{"formula": "Ta2V3Mn intermetallic", "sg": "R-3m", "case": "(12-32) surface plane, non-spin-polarized", "xc": "DFT-r2SCAN", "work function Φ [eV]": 3.91}
{"formula": "In24FeSi11S36", "sg": "P1", "xc": "r2SCAN+rVV10", "E_form [eV atom⁻¹]": -0.56}
{"formula": "HfFe3 intermetallic", "sg": "P6_3/mmc", "xc": "DFT-r2SCAN", "B0 [GPa]": 159}
{"formula": "MnAl2", "sg": "Immm", "xc": "DFT-r2SCAN", "largest site-resolved magnetic moment [Bohr magnetons]": 2.64, "net magnetization [T]": 0.00, "absolute spin polarisation at the Fermi level [%]": 0.00, "E(lowest non-FM order) − E(FM) [meV per magnetic atom]": -72}
{"formula": "Rb2NaH3SeO6", "sg": "R3", "case": "no spin", "xc": "DFT-r2SCAN", "mass density [g/cc]": 3.82, "atomization energy per atom [eV atom⁻¹]": 3.46}
{"formula": "manganese cobalt silicide MnCo3Si4", "sg": "R3", "case": "dilute As impurity", "xc": "DFT-r2SCAN", "enthalpy of solution of As [eV]": 1.13, "enthalpy of solution of As at saturation [eV]": 1.57, "As-induced volume change per dopant atom [Å³]": 3.6, "enthalpy of solution at saturation relative to that from the pure element [eV]": 0.43}
{"formula": "GdSiCl", "sg": "P-3m1", "xc": "r2SCAN+rVV10", "E_form [eV atom⁻¹]": -1.58}
{"formula": "scandium cobalt gallium boride Sc2Co5GaB2", "sg": "P4/mbm", "case": "(111) surface plane", "xc": "DFT-r2SCAN", "work function Φ [eV]": 3.85}
{"formula": "lithium vanadium oxide LiVO3", "sg": "P2_1/c", "xc": "DFT-HSE06", "calculated min. direct gap [eV]": 4.66, "observed": "LiVO3 (C2/c): band gap = 3.1 eV (powder, 295 K, diffuse reflectance)"}
{"formula": "trechmannite (AgAsS2)", "xc": "a search for surface states (r2SCAN+rVV10)", "remark": "may differ on a face or cut of like energy", "calculated band gap narrowing due to unoccupied surface states [eV]": 0.00, "calculated band gap narrowing due to occupied surface states [eV]": 0.18, "calculated combined extension of occupied and unoccupied surface states into the gap [eV]": 0.18}
{"formula": "KGd(CO3)F2", "sg": "Fddd", "xc": "DFT-r2SCAN", "remark": "the magnetic order is undecided", "largest site-resolved magnetic moment [Bohr magnetons]": 6.86, "net magnetization [T]": 0.77, "E(lowest non-FM order) − E(FM) [meV per magnetic atom]": 0.0}
{"formula": "Cs2GeTe3O12", "sg": "R-3m", "xc": "DFT-r2SCAN", "ε∞ (r2SCAN)": 3.77}
{"formula": "magnesium cadmium telluride Mg3CdTe4", "sg": "P-43m", "case": "Fe at an interstitial site", "xc": "r2SCAN+rVV10, against HSE06's band edges", "donor level below the CBM [eV]": 0.31, "depth ΔE of the deepest defect level from the closer of Ec and Ev [eV]": 0.87}
{"formula": "terbium gallium oxide Tb3GaO6", "sg": "Cmc2_1", "xc": "DFT-r2SCAN", "depth of the electron polaron state below the conduction band minimum [eV]": 2.11, "electron self-trapping energy [eV]": 0.37}
{"formula": "silver hafnium bromide Ag2HfBr6", "sg": "R-3", "xc": "DFT-HSE06", "calculated energy band gap [eV]": 3.39}
{"formula": "CaIrBe intermetallic", "sg": "P4/nmm", "xc": "r2SCAN+rVV10", "remark": "the magnetic order is undecided", "largest site-resolved magnetic moment [Bohr magnetons]": 0.01, "net magnetization [T]": 0.02, "absolute spin polarisation at the Fermi level [%]": 1}
{"formula": "PbGe2I6", "sg": "R-3m", "xc": "DFT-HSE06", "calculated min. direct gap [eV]": 2.54}
{"formula": "Cu2GeTe2S", "sg": "Imm2", "case": "neutral vacancy on the Cu sublattice, Cu-rich", "xc": "DFT-r2SCAN", "defect formation energy [eV]": 0.52}
{"formula": "Gd3Y5O12", "sg": "P1", "case": "neutral O vacancy, O-rich", "xc": "DFT-r2SCAN", "defect formation energy [eV]": 6.89}
{"formula": "Zn2TeS", "sg": "Cm", "case": "(010) surface plane", "xc": "the study of adsorption in HSE06+D4 (starting from r2SCAN+rVV10's structures)", "E_ads(O) from HSE06+D4 [eV]": 2.00, "E_ads(S) from HSE06+D4 [eV]": 0.44, "difference in adsorption energies ΔE_ads(O) − ΔE_ads(S) from D4-corrected HSE06 [eV]": 1.565}
{"formula": "HfTi intermetallic", "sg": "Cmcm", "xc": "DFT-r2SCAN", "degree of elongation of the equilibrium particle shape": 1.01, "flatness of the minimum-surface-energy crystal shape": 1.01, "Wulff area fraction of the main facet family [%]": 21.2, "area-weighted mean surface energy from the Wulff construction [J/m²]": 1.95, "E_f of a 5 nm nanoparticle [eV atom⁻¹]": 0.320, "sphericity of the Wulff shape": 0.96}
{"formula": "Sc2FeIr5B2", "sg": "P4/mbm", "case": "(110) surface", "xc": "DFT-r2SCAN", "work function Φ [eV]": 4.10}
{"formula": "YCu6In6 intermetallic", "sg": "Immm", "xc": "DFT-r2SCAN", "B0 [GPa]": 98}
{"formula": "zirconium germanide Zr3Ge2", "sg": "P4/mbm", "case": "(211) surface plane", "xc": "the study of adsorption in BEEF-vdW (on RPBE's structures)", "BEEF-vdW ensemble uncertainty in the N adsorption energy [eV]": 0.34}